formula, space group, system, method, result, observed
RuMo, #187, -, PBEsol, elastic stiffness constant C13 178.2 GPa; elastic stiffness constant C33 577.4 GPa; elastic stiffness constant C44 123.9 GPa; VRH Poisson's ratio 0.313; longitudinal wave velocity of the polycrystalline aggregate 6.467 km/s; transverse acoustic velocity vT in polycrystalline form 3.376 km/s, -
B1 barium telluride, -, (110) in-plane biaxial strain of -1%, GW (G0W0 from PBE), theoretical lowest direct bandgap 2.797 eV, -
AuCu3-type YIn3, Pm-3m, -, PBEsol, VRH Poisson's ratio 0.291; longitudinal wave velocity of the polycrystalline aggregate 3.698 km/s; transverse acoustic velocity vT in polycrystalline form 2.006 km/s; elastic Debye temperature θD 231.7 K, -
tungsten, -, -, MACE-MPA-0 (machine-learned potential), average volume per atom 16 Å3/atom, "volume 15.85 Å³/atom (298 K, diffraction)"
diyttrium carbide, #166, uniaxial [0001] strain of -1.5%, r²SCAN, average volume per atom 23 Å3/atom, unstrained Y2C (R-3m): volume 22.71 Å³/atom (diffraction)
hexagonal vanadium diboride, -, -, PBEsol, N(E) within ~0.4 eV of EF 0.388 states/eV per atom; arithmetic mean of the Voigt and Reuss shear moduli 256.0 GPa; E_VRH 597.6 GPa; elastic stiffness constant C11 711.7 GPa; elastic stiffness constant C12 127.0 GPa; elastic stiffness constant C13 132.7 GPa, Young's modulus 510 GPa
C54 titanium disilicide, -, pressure: 4 GPa, PBEsol, a-axis lattice constant 4.717 Å; lattice parameter b 8.098 Å; c-axis lattice parameter 8.451 Å; mass per unit volume 4.281 g/cm^3; average nearest-neighbour interatomic distance 2.506 Å; shortest Ti nearest-neighbour distance 2.519 Å, "TiSi2 (Fddd): a = 4.8, b = 8.27, c = 8.55 Å (quoted from Rosenkranz and Frommeyer, on the paper's own axes); TiSi2 (Fddd) at ambient pressure: density 4.043 g/cm³"
wurtzite boron arsenide, -, -, LDA, hole effective mass (harmonic mean over directions) 0.304 m₀, -